Computed values

1. NiCoZrSi₂ [I4̄m2, #119], +2% [001] uniaxial strain: r2SCAN magnetic moment 0.25 μB per atom
2. PtSn₂HfS₈ [C2/m, #12]: r2SCAN (remark: without LO-TO splitting) highest zone-center phonon 341 cm⁻¹
3. SnCuYSeS₂ [Cc, #9]: r2SCAN volume 22.7 Å³ per atom
4. gamma-copper(I) bromide, under 2 GPa pressure: GFN1-xTB (tight binding) volume 23.6 Å³ per atom; vs expt.: CuBr (F-43m) at ambient pressure: volume 23.09 Å³/atom (diffraction)
5. 15R-SiC [R3m], -0.8% biaxial strain in the (11-20) plane: vdW-DF-C09 energy relative to the unstrained cell 2.302 meV/atom, mean in-plane stress, positive in tension -4.401 GPa
6. Cd₄BeMgSe₂Te₄ [C2, #5], +1% [010] uniaxial strain: BEEF-vdW computed smallest direct gap 0.821 eV
7. YAuAgGa [Imm2]: HSE06 computed band gap 0.00 eV
8. VCu₂LiS₃Se [Cm, #8]: HSE06 computed band gap 1.87 eV
9. Y₁₀PN [P2/m, #10], (001) in-plane biaxial strain of +3%: HSE06 density of states within about 0.4 eV of the Fermi level 1.051 states/eV per atom, energy relative to the unstrained cell 19.20 meV/atom, mean in-plane stress, positive in tension 3.245 GPa
10. Ni₂HfSi₂ [I4/mmm, #139], under 20 GPa pressure: r2SCAN+rVV10 density of states within about 0.2 eV of the Fermi level 0.495 states/eV per atom
11. ZnAgSr₂ [Fm3̄m, #225]: PBEsol volume 28.2 Å³ per atom
12. ZnMgGe₂As₄ [Pc, #7]: PET-OMat-S (machine-learned potential) (remark: without LO-TO splitting) highest zone-center phonon 292 cm⁻¹